We ran HSE06 on In$_{2}$Se$_{3}$Zr (P2$_{1}$/m) and found that its calculated E$_{gap}$ is 0.37 eV.

When CoFe$_{2}$Ni$_{8}$ (C2/m) is calculated with r²SCAN, the mass density is 9.00 g/cm3, the decomposition energy (negative if stable) is 33 meV/atom, the E$_{coh}$ is 4.71 eV atom⁻¹ and the DOS at the Fermi level is 0.80 per eV per atom.

We ran a learned potential, at 300 K with vibrations, on a structure that the potential relaxed and DFT didn't on Mg2Be8Se7S3 (P-4m2) and found that its finite-temperature volume V at 300 K (MLIP, vibrations included) is 17.75 Å^3/atom.

We ran PBEsol on HfNiPtBe3 (P213) and found that its net spin moment is 0.00 Bohr magnetons per atom.

When LiMgB4 (P6/mmm) (spin-orbit: if heavy) is calculated with linear response in r²SCAN, the λ is 0.73.

We ran r²SCAN+rVV10 on the (121) surface of Nd2AlTiO5N (P21/m) (remark: perhaps lowered by a distortion) and found that its surface energy σ is 1.65 J m-2.

We ran r²SCANh on O$_{6}$PoTi$_{2}$ (Pbcn) and found that its volume per atom is 11.3 Å^3/atom.

We ran HSE06 on CaSb$_{2}$Zn$_{2}$ (P$\bar{3}$m1) and found that its calculated E$_{gap}$ is 0.51 eV. Experimentally, it has a band gap of 0.26 eV (polycrystal, thermal gap from the Seebeck maximum).

When Bi$_{5}$F$_{6}$Ga (R32) is calculated with HSE06, the calculated smallest valence-to-conduction band separation at the same k-point is 1.55 eV.

When the (112) surface of Fe4Ni3Cu (I4/mmm) is calculated with r²SCAN, the surface energy σ is 2.47 J m-2.

We ran PBEsol on C$_{4}$Mo$_{2}$Ti$_{2}$V (P$\bar{3}$m1) and found that its elastic shear modulus is 159 GPa and its E is 403 GPa.

When CuPrRaS$_{3}$ (Pnma) is calculated with HSE06 (remark: 4f levels left out), the calculated smallest valence-to-conduction band separation at the same k-point is 1.30 eV.

We ran r²SCAN with the coupling to phonons on Ag$_{7}$SeTl (P4/nmm) and found that its electronic specific heat coefficient γ calculated with r2SCAN is 7.80 mJ/(mol K²).

We ran r²SCAN+rVV10 on AgCsGd$_{2}$S$_{4}$ (Cmcm) and found that its phonon mean free path at 50% cumulative lattice thermal conductivity at 300 K (BTE, r2SCAN) is 35.7 nm and its four-phonon scattering rate of heat-carrying phonons normalized to their total rate at 300 K (Boltzmann equation, r2SCAN functional) is 9.0 %.

We ran Boltzmann equation in r²SCAN+U on CuORb (I4/mmm) (temperature: 300) and found that its κ$_{l}$,avg (300 K, phonon BTE, r2SCAN+U) is 1.98 W m⁻¹ K⁻¹, its smallest principal value of the lattice thermal conductivity tensor at 300 K from the Boltzmann transport equation with r²SCAN+U is 1.94 W m⁻¹ K⁻¹, its lattice thermal conductivity anisotropy κ$_{max}$/κ$_{min}$ at 300 K (r2SCAN+U, BTE) is 1.06, its mean fractional phonon linewidth ⟨Γ/ω⟩ at T = 300 K from r²SCAN+U is 3.7 % and its off-diagonal share of the phonon thermal conductivity at 300 K (Hubbard-corrected r2SCAN) is 9 %.

When InOBr (I4/m) is calculated with r²SCAN+rVV10, the net spin moment is 0.00 Bohr magnetons per atom.

We ran r²SCAN on NdO$_{12}$Sb$_{5}$ (R$\bar{3}$m) (remark: 4f moments left out) and found that its net spin moment is 0.00 Bohr magnetons per atom.

We ran r²SCAN+rVV10 on Cl$_{6}$Ge$_{3}$Te$_{2}$ (P$\bar{1}$) and found that its net spin moment is 0.00 Bohr magnetons per atom.

We ran r²SCAN+rVV10 on BiTe$_{2}$ (C2/m) and found that its volume per atom is 35.0 Å^3/atom.

When O$_{9}$Ti$_{3}$Y$_{2}$ (Pnma) is calculated with r²SCAN (remark: without LO-TO splitting), the highest optical phonon frequency at Γ is 843 1/cm.

When Sc2PS (R-3m) is calculated with r²SCAN, the ΔH$_{f}$ is -1.97 eV atom⁻¹.

When Ga$_{2}$InRu (P4$_{2}$/mnm) is calculated with r²SCAN+rVV10, the elastic shear modulus is 64 GPa and the E is 161 GPa.

When Cu$_{7}$Ni (Fm$\bar{3}$m) is calculated with r²SCAN, the volume per atom is 11.3 Å^3/atom.

When CsIn$_{2}$Te$_{4}$Tl (C2/c) is calculated with r²SCAN+rVV10, the ΔH$_{f}$ is -0.66 eV atom⁻¹.